{"formula": "monoclinic GeHfO8TiZr", "sg": "P2", "xc": "LDA+U", "theoretical electronic band gap [eV]": 3.30}
{"formula": "orthorhombic NiSb2", "sg": "Pnnm", "case": "(001)-oriented surface, 11.7 Å film", "xc": "r2SCAN+rVV10", "theoretical electronic band gap [eV]": 0.00}
{"formula": "As2GeZn", "case": "film, in (110) orientation,, about 8 Å thick, with P for the outermost As", "xc": "HSE06", "theoretical electronic band gap [eV]": 1.03}
{"formula": "anti-CdI2-type OTi2", "case": "(10-10)-oriented surface, 7.7 Å film", "xc": "PBE", "theoretical electronic band gap [eV]": 0.00}
{"formula": "orthorhombic Al2InSb3", "sg": "Imm2", "case": "(010)-oriented surface, 13.5 Å film", "xc": "HSE06@PBE", "theoretical electronic band gap [eV]": 1.19}
{"formula": "alpha-quartz GeO2", "sg": "P3121", "case": "(0001) surface, 13.3 Å film", "xc": "HSE06", "theoretical electronic band gap [eV]": 5.18, "lab value": "bulk GeO2 (hexagonal, quartz type, P3121): band gap = 6.6 eV"}
{"formula": "orthorhombic GeNiPt", "sg": "Pmmn", "case": "(100)-oriented surface, 7.0 Å film", "xc": "vdW-DF-C09", "theoretical electronic band gap [eV]": 0.00}
{"formula": "trigonal NiPtRu2", "sg": "P3m1", "xc": "LDA", "theoretical electronic band gap [eV]": 0.00}
{"formula": "monoclinic ordered SrAl0.5In1.5S4", "sg": "Pm", "xc": "WC", "theoretical electronic band gap [eV]": 2.26}
{"formula": "tetragonal FH3Na4", "sg": "P4/mmm", "xc": "HSE06@PBE", "theoretical electronic band gap [eV]": 5.06}
{"formula": "orthorhombic AlNbO4", "sg": "Cmc2_1", "xc": "HSE06@PBE", "theoretical electronic band gap [eV]": 5.03}
{"formula": "monoclinic ClPPbSn", "sg": "P2/m", "xc": "PBE", "theoretical electronic band gap [eV]": 0.00}
{"formula": "rock-salt CGe", "case": "(001)-oriented surface, 8.7 Å film", "xc": "PBEsol", "theoretical electronic band gap [eV]": 0.00}
{"formula": "tetragonal AlBN2", "sg": "P-4m2", "xc": "GW (G0W0@PBE)", "theoretical electronic band gap [eV]": 4.57}
{"formula": "monoclinic CoNiSi2", "sg": "P2_1", "xc": "LDA", "theoretical electronic band gap [eV]": 0.00}
{"formula": "Mo3S2SeTe3", "case": "ultrathin sheet", "xc": "r2SCAN", "theoretical electronic band gap [eV]": 1.17}
{"formula": "trigonal CHfNW", "sg": "P3m1", "case": "(11-20)-oriented surface, 8.9 Å film", "xc": "LDA", "theoretical electronic band gap [eV]": 0.00}
{"formula": "NaBaP", "sg": "P-62m", "xc": "B3LYP", "theoretical electronic band gap [eV]": 2.05}
{"formula": "trigonal Ge2SbScSe5", "sg": "P3m1", "xc": "LDA", "theoretical electronic band gap [eV]": 0.57}
{"formula": "wurtzite CuI", "case": "(10-10)-oriented surface, 3.6 Å film", "xc": "PBEsol", "theoretical electronic band gap [eV]": 1.81, "lab value": "bulk CuI (F-43m): band gap = 3.1 eV (approximate value)"}
{"formula": "monoclinic ordered GaTe0.5Se0.5", "sg": "Cm", "xc": "LDA", "theoretical electronic band gap [eV]": 0.00, "lab value": "GaTe0.5Se0.5 (alloy, monoclinic, C2/m): band gap = 1.8 eV (nanostructure, photoluminescence)"}
{"formula": "tetragonal O6SnSr2Ti", "sg": "I4/m", "case": "(100)-oriented surface, 11.3 Å film", "xc": "WC", "theoretical electronic band gap [eV]": 2.59}
{"formula": "InAl2P2As", "sg": "Imm2", "xc": "PBEsol", "theoretical electronic band gap [eV]": 1.26}
{"formula": "AlZr3", "case": "film, in (111) orientation,, about 8 Å thick", "xc": "PBEsol", "theoretical electronic band gap [eV]": 0.00}